Simulation summary

## Cd5Se4Te [I-4m2]
PBEsol+D3(BJ) results
computed band gap: 0.4 eV
expt.: CdSe0.8Te0.2 (alloy, P63mc): band gap 1.56 eV (film, optical absorption)

## TaNbN2 [P-6m2]
PBEsol results
volume: 11 Å³/atom

## orthorhombic La₂AuAl₃Si₃ [No. 38], at 1 gigapascals
vdW-DF-C09 results
computed band gap: 0.0 eV

## Zn2TiSnO6 [R3], +1% uniaxial strain along [0001]
PBEsol results
lattice constant a: 5.176 Å
lattice constant c: 13.96 Å
density: 6.050 g/cm³
mean distance to the nearest neighbour: 1.955 Å
shortest distance from Zn to its first shell of neighbours: 1.967 Å
longest distance from Zn to its first shell of neighbours: 2.236 Å

## rhombohedral InBP₂ [No. 160]
LDA results
elastic constant C33: 251.2 GPa
elastic constant C44: 42.98 GPa
Poisson's ratio (Hill average): 0.290
Vickers hardness (empirical estimate): 6.686 GPa
longitudinal speed of sound in a polycrystal: 5.806 km/s
transverse speed of sound in a polycrystal: 3.159 km/s

## Mg2GeSiO6 [R3]
rigid-ion Morse (force field) results
volume: 10 Å³/atom

## orthorhombic TiNbGe₄ [No. 22]
r2SCAN+rVV10 results
remark: doubtful: it includes the strain energy of another functional's geometry
formation energy: -0.4 eV/atom

## hexagonal La₂SSe₂ [No. 187], (101̄0) biaxial strain, ε = -1.5%
PET-OMat-S+D3(BJ) (machine-learned potential) results
volume: 33 Å³/atom

## trigonal GeBi₄Te₇ [No. 164], at 4 gigapascals
r2SCAN+rVV10 results
lowest optical phonon at the zone centre (negative if imaginary): 22.12 cm⁻¹

## orthorhombic Nb₃SnS₈ [No. 44]
PBE+D3(BJ) results
remark: doubtful
density of states within about 0.4 eV of the Fermi level: 0.561 states/eV per atom

## InS, ultrathin sheet
PBE results
mean in-plane Young's modulus of the sheet: 52.16 N/m

## orthorhombic Si₃CGe₂ [No. 44], under biaxial strain of +4.5% in the (001) plane, other dimensions fixed
PBEsol results
density of states within about 0.2 eV of the Fermi level: 0.081 states/eV per atom
energy relative to the unstrained cell: 46.30 meV/atom
mean in-plane stress, positive in tension: 9.011 GPa